First-principles data

formula & symmetry & system & functional & remark & result & experiment \\
\hline
IrMoO$_5$(0 1 0) surface & Amm2, orthorhombic & film thickness 3.9 Å & r²SCAN & doubtful: it includes the strain energy of another functional's geometry & surface energy σ 0.60 J/m2 & - \\
Al$_8$As$_7$Sb & C2, monoclinic & neutral aluminum on the arsenic site (site 1 of 4), supercell size: 32 atoms & PBEsol & - & mean radial shift ⟨Δr⟩ of the defect's first neighbours (negative if inward) 0.074 Å; displacement d$_{max}$ of the most displaced host atom 0.256 Å & - \\
TiCo$_6$Ge$_6$(10$\bar{1}$1) surface & P6/mmm, hexagonal & film thickness 3.8 Å & PBE & - & DOS within ~0.2 eV of E$_F$ 1.112 states/eV per atom & - \\
SC16 gallium monoarsenide & - & - & r²SCAN & - & average volume per atom 21.1 Å^3/atom & GaAs (F-43m): volume 22.59 Å³/atom (diffraction) \\
diarsenic triselenide & C2/m, monoclinic & - & PET-OMat-S (machine-learned potential) & doubtful: it includes the strain energy of another functional's geometry & ΔE$_f$ -0.09 eV atom⁻¹ & As2Se3 (monoclinic, P21/c): formation enthalpy -102.5 kJ/mol (298.15 K) \\
scheelite-type NaO$_4$I(0 0 1) surface & - & film thickness 14.7 Å & PBEsol & - & calculated min. direct gap 1.980 eV & - \\
gallium monophosphide(1 1 0) surface & - & film thickness 7.7 Å & PBE & doubtful: it includes the strain energy of another functional's geometry & surface energy σ 0.77 J/m2 & surface energy 1.9 J/m² (zinc-blende, (110) face) \\
CaMg$_2$Sb$_2$(10$\bar{1}$1) surface & P$\bar{3}$m1, trigonal & film thickness 10.6 Å & rSCAN & doubtful: it includes the strain energy of another functional's geometry & surface energy σ 0.79 J/m2 & - \\
MoNiSi(1 1 0) surface & F$\bar{4}$3m, cubic & film thickness 4.0 Å & SevenNet-l3i5 (machine-learned potential) & - & surface energy σ 1.94 J/m2 & - \\
platinum ditelluride & - & bismuth dopant on a platinum site in a sheet, 1 out of 12 & PBE & - & substitution energy 1.56 eV & - \\
Ta$_2$Nb$_3$N$_5$(0 1 0) surface & Amm2, orthorhombic & film thickness 22.2 Å & PET-MAD-S 1.6 (machine-learned potential) & - & surface energy σ 3.46 J/m2 & - \\
MgCdInGa$_3$O$_8$ & R3m, rhombohedral & - & PBEsol & doubtful & reciprocal of the direction-averaged inverse hole effective mass 3.572 m0 & - \\